Rb4NaHg3F12 (Im-3m) by r2SCAN -> volume 18 Å³/atom
Ti3Co4In (R-3m) by r2SCAN -> volume 14 Å³/atom
ScPd4CuGa2 (P4/mmm) by r2SCAN -> volume 15 Å³/atom
Fe2TiSi (Fm-3m) by r2SCAN -> volume 11 Å³/atom
Cs3AcBi2Te6 (C2/m) by r²SCAN+rVV10 -> volume 42 Å³/atom
KSrPS4 (Pnma) by r²SCAN+rVV10 -> volume 26 Å³/atom [expt.: volume = 26.11 Å³/atom (220 K, diffraction)]
SmNiIn (P-62m) by r2SCAN -> volume 21 Å³/atom
Sr4Au2Bi5 (P2/m) by r²SCAN+rVV10 -> volume 31 Å³/atom
C5H13N3O5 (P2_1) by r²SCAN+rVV10 -> volume 8 Å³/atom [expt.: volume = 8.51 Å³/atom (293 K, diffraction)]
MgZrSb2 (P-3m1) by r²SCAN+rVV10 -> volume 25 Å³/atom
Ca3Pt2In2 (Pbcm) by r2SCAN -> volume 25 Å³/atom
Ba2Ca4Rh (I4/mmm) by r2SCAN -> volume 47 Å³/atom